First-principles data

r²SCAN run on MgY2F8 (C2/m) finished: E_form = -4.27 eV per atom
HSE run on PbSe (P-3m1), neutral Pb vacancy, 36-atom cell finished: computed maximum bandgap in the neighbourhood of the Fermi energy = 0.450 eV, computed energy gap between occupied and unoccupied states = 0.000 eV [expt.: undoped PbSe (phase not stated): band gap = 0.26 eV (298 K, direct, at L, optical absorption)]
GGA-PBEsol run on HfMoO4 (I41/amd), substitutional Bi impurity at the Mo site, on 1 of 4 sublattice sites finished: substitution energy = 1.61 eV
HSE run on La5PSe4 (I4/mmm) (remark: doubtful: it includes the strain energy of another functional's geometry) finished: E_form = -2.15 eV per atom
r²SCAN run on YIrGe (Pnma), (010) surface, 8.5 Å film finished: N(E) within ~0.2 eV of EF = 0.500 states/eV per atom
r²SCAN run on Zr3W3N4 (C2), neutral W vacancy (site 1 of 2), 30-atom cell finished: N(E) within ~0.4 eV of EF = 0.352 states/eV per atom
GGA-PBEsol run on Au3InSbBi (P21/m), (001) surface, 8.8 Å film finished: computed band gap = 0.00 eV
r2SCAN+rVV10+SOC run on IrGaAl4 (010) surface (I41/amd), 10.5 Å thin film finished: computed band gap = 0.00 eV
PET-OMAD-S (machine-learned potential) run on Ta2Pd4Ag2Hg (Cm) finished: E_form = -0.19 eV per atom
WC run on ScAuZnAl, (110)-oriented slab, ≈9-Å-thick layer finished: computed band gap = 0.00 eV
HSE run on TaFe4Al3 (110) surface (P4/mmm), 4.1 Å thin film finished: computed band gap = 0.00 eV
HSE run on BaSrIrGa (R3m) finished: N(E) within ~0.2 eV of EF = 0.656 states/eV per atom, mean Fermi velocity ⟨vF⟩ = 3.317 10⁵ m/s
SOGGA11 run on VMoC (P3m1), substitutional Re impurity at the Mo site, 16.7% Re-doped finished: N(E) within ~0.4 eV of EF = 0.526 states/eV per atom
GGA-PBEsol run on Cr2FeAl (F-43m), (110) surface, 6.0 Å film (remark: doubtful) finished: specific surface energy = 2.60 J m⁻²
LDA (VWN) run on plutonium antimonide (Fm-3m) finished: N(E) within ~0.2 eV of EF = 4.777 states/eV per atom, mean Fermi velocity ⟨vF⟩ = 0.600 10⁵ m/s, spin polarization near EF = 97.32 %, maximum atom-resolved spin moment = 4.850 Bohr magnetons [expt.: ordered moment = 0.75 μB (single crystal, for Pu, neutron diffraction)]
r²SCAN run on Fe3Co4NiB4 (Amm2), Cu substituting for Co (next to 4 B, 2 Co and 9 Fe), 1 in 12 finished: N(E) within ~0.4 eV of EF = 0.571 states/eV per atom, spin polarization near EF = -54.87 %, total spin magnetic moment of the cell = 36.53 Bohr magnetons, maximum atom-resolved spin moment = 2.585 Bohr magnetons
r2SCAN-L run on MgHg2S3 (Imm2) (remark: doubtful: it includes the strain energy of another functional's geometry) finished: E_form = -0.63 eV per atom
AM05 run on CsNaPtAs2 (Cmcm) (remark: doubtful: it includes the strain energy of another functional's geometry) finished: E_form = -0.48 eV per atom
r²SCAN run on ordered TiTa0.5Nb0.5Co6 (P4/mmm), substitutional Mo impurity at the Ti site, on 1 of 4 sublattice sites finished: substitution energy = 0.83 eV
mBEEF run on Hf2C (11-20) surface (R-3m), 6.5 Å thin film finished: computed band gap = 0.00 eV
HSE run on ZrSnPtS6 (Cm), sheet, 1 layer finished: computed band gap = 2.14 eV
r²SCAN run on Pd9Ni2Te (P4/mmm), Mn substituting for Pd (site 2 of 4), 1 in 18 (remark: doubtful: the cells may be in different spin or electronic states, so their differences needn't come from the stated change) finished: a-axis length = 3.907 Å, c lattice constant = 11.75 Å, doped-site bond distance d_avg, averaged over the 12 nearest neighbours = 2.716 Å, atomic volume change ΔΩ/Ω0 = 0.306 %
r²SCAN run on Ba2AuP (R3m), As substituting for P, 1 in 7 finished: a-axis length = 4.644 Å, c lattice constant = 23.82 Å, doped-site bond distance d_avg, averaged over the 6 nearest neighbours = 3.228 Å, atomic volume change ΔΩ/Ω0 = 0.524 %
HSE12 run on monazite-type CaSO4 (P21/c) finished: computed maximum bandgap in the neighbourhood of the Fermi energy = 8.681 eV, computed energy gap between occupied and unoccupied states = 8.681 eV
HSE run on NaBaSr3Ta3O12 (R-3m) finished: computed band gap = 4.65 eV
HSEsol run on Sc3NiAu2 (P-3m1) finished: computed band gap = 0.00 eV
r²SCAN run on Pd3AuSn (C2/c) finished: min. internuclear distance = 2.748 Å
rVV10 run on InSb5Te9 (Cm), sheet, 1 layer (remark: doubtful) finished: electron affinity χ = 4.77 eV
GGA-PBEsol run on Cd5HgTe6 (C2) finished: shear sound speed (polycrystalline) = 1.512 km/s, Debye temperature from elastic constants = 155.9 K
PBEsol+D3(BJ) run on copper(II) metasilicate (Pmma) (remark: not the ground state) finished: maximum atom-resolved spin moment = 0.659 Bohr magnetons
HSE run on ordered In0.25Ga0.75As0.75Sb0.25 (Pm) finished: computed energy gap between occupied and unoccupied states = 0.072 eV
HSE run on La3IrPt (C2/m), Cu substituting for Pt, 1 in 6 finished: N(E) within ~0.4 eV of EF = 0.612 states/eV per atom